Calculated properties

DFT-r2SCAN predicts that PrPdSn (Pnma) has a shear modulus of 36 GPa and a Young's modulus of 96 GPa.
DFT-HSE06 gives TiSiO4 (Cmmm) a volume of 9.0 Å³/atom.
a learned potential, on slabs that it relaxed and DFT didn't predicts that Gd2Ni3 (Cmce) has a mean surface energy of the equilibrium shape, from slabs that a learned potential relaxed and DFT didn't of 1.59 J/m², a share of the equilibrium shape on its main form of face, from slabs that a learned potential relaxed and DFT didn't of 28 %, a flatness of the equilibrium shape, from slabs that a learned potential relaxed and DFT didn't of 1.086, an elongation of the equilibrium shape, from slabs that a learned potential relaxed and DFT didn't of 1.07 and a sphericity of the equilibrium shape, from slabs that a learned potential relaxed and DFT didn't of 0.98.
RPBE predicts that the (100) facet of Zr8N5 (P-4m2) has an adsorption energy of CO by RPBE of -3.747 eV.
DFT-r2SCAN predicts that the (30-32) surface of GdPtSn (P-62m) has a surface energy of 1.14 J/m2.
DFT-r2SCAN predicts that Ca3Al2Ge2 (Immm) has a net moment of 0.00 μB/atom.
DFT-HSE06 predicts that Zn2TaN3 (Cmc21) (no spin) has a theoretical least direct gap of 0.67 eV and a density of 7.03 g/cm³.
r2SCAN+U+rVV10 gives VTcOF5·4H2O (P21) an energy of the cheapest swap of two unlike atoms of 0.22 eV.
DFT-HSE06 gives LaSb3O9 (P2_1/m) a theoretical band gap of 3.31 eV.
r2SCAN+rVV10 predicts that the (331) facet of NbRhSn (F-43m) (remark: may be polar) has a surface energy of 2.44 J/m2.
r2SCAN+rVV10 gives the (10-13) facet of BaCu2GeS4 (P3_121) (remark: may be polar) a surface energy of 0.74 J/m2.
HSE06+D3 gives CaPb7Ti12O32 (Cm) a net moment of 0.00 μB/atom.
r2SCAN+rVV10 predicts that rock-salt BaSe has a volume of 36.1 Å³/atom. When it is measured, the volume is 35.94 Å³/atom (diffraction).
DFT-r2SCAN gives Bi3GaS6 (Cmc2_1) a shear modulus of 16 GPa and a Young's modulus of 44 GPa.
DFT-r2SCAN gives La2IrGa (P2_1/m) a bulk modulus of 60 GPa.
DFT-r2SCAN gives the (0001) facet of Li2Cd2O3 (R-3m) an ionization energy of 3.93 eV.
r2SCAN+rVV10 gives ZrW2 (Fd-3m) a bulk modulus of 226 GPa.
DFT-r2SCAN gives ScNiAl2 (Cmcm) a bulk modulus of 114 GPa.
DFT-r2SCAN predicts that the (021) facet of Cu2CdSnTe3Se (Cm) (remark: may be polar) has a surface energy of 0.36 J/m2.
r2SCAN+U predicts that Ba2Ti3Nb4O18 (P2_1/c) has a shear modulus of 58 GPa and a Young's modulus of 149 GPa.
HSEsol gives MgGeAs2 (I-42d) a theoretical band gap of 1.57 eV.
r2SCAN+rVV10 predicts that MnHfBr6 (P-31c) has a net moment of 0.00 μB/atom.
DFT-r2SCAN predicts that TbPdSb2 (P4/nmm) has an energy of formation of -0.89 eV/atom.
r2SCAN+U predicts that neutral v_{V} in CaV4O10 (P-1) has a change of the net moment by a vacancy of -5 μB.